First-principles data

FeGe2 (Fmmm, orthorhombic) ((110)-plane biaxial strain: -1%) was studied in CHGNet 0.3.0 (machine-learned potential), where its volume per atom equals 14.3 Å³ per atom. Within GGA-PBE, In2CoNiBi2 (R3m, rhombohedral) is found to have a volume per atom of 22.4 Å³ per atom. NaInSe2 (R-3m, rhombohedral) (-1.2% strain applied along the [1-100] axis) was studied in GGA-PBEsol, where its volume per atom equals 23.7 Å³ per atom. Measurements on unstrained NaInSe2 (R-3m) find a volume of 23.79 Å³/atom (diffraction). Ni3Ag2Cu (P3m1, trigonal) was studied in GGA-PBE, where its volume per atom equals 13.5 Å³ per atom. Within GGA-PBE, L11 CuPt (R-3m) is found to have a volume per atom of 14.0 Å³ per atom. Within r²SCAN, BaSrPt10 (P6/mmm, hexagonal) is found to have a volume per atom of 19.1 Å³ per atom. SnSi3Ge4 (Cc, monoclinic) was studied in GGA-PBE, where its volume per atom equals 23.7 Å³ per atom. Ru (Fm-3m, cubic) was studied in rSCAN, where its volume per atom equals 13.6 Å³ per atom. In experiments on Ru (P63/mmc), the volume is 13.55 Å³/atom (diffraction). Within GGA-PBEsol, BaPbTi2O6 (Amm2) (at 6 GPa) is found to have a volume per atom of 12.1 Å³ per atom. rock-salt SnSb (Fm-3m) (+3% biaxial strain in the (001) plane) was studied in WC, where its volume per atom equals 29.8 Å³ per atom. Measurements on unstrained SnSb (Fm-3m) find a volume of 28.79 Å³/atom (diffraction). Ca3MgO4 (P4/mmm) was studied in GGA-PBEsol, where its volume per atom equals 12.7 Å³ per atom. ZnAl2 (P-3m1, trigonal) ((0001)-plane biaxial strain: -3%) was studied in GGA-PBEsol (remark: doubtful: the k-mesh, or the interpolation on it, may be too coarse), where its volume per atom equals 15.0 Å³ per atom. Bi2O2S (I4/mmm) was studied in r2SCAN+D4, where its volume per atom equals 17.6 Å³ per atom. Within MACE-MPA-0 (machine-learned potential), ZrNbN2 (P4/mmm, tetragonal) ((001)-plane biaxial strain: +1.2%) is found to have a volume per atom of 11.8 Å³ per atom. In5NAs4 (I-4m2, tetragonal) was studied in r²SCAN, where its volume per atom equals 25.4 Å³ per atom. Within DFT-LDA, B20 CoSi is found to have a volume per atom of 10.3 Å³ per atom.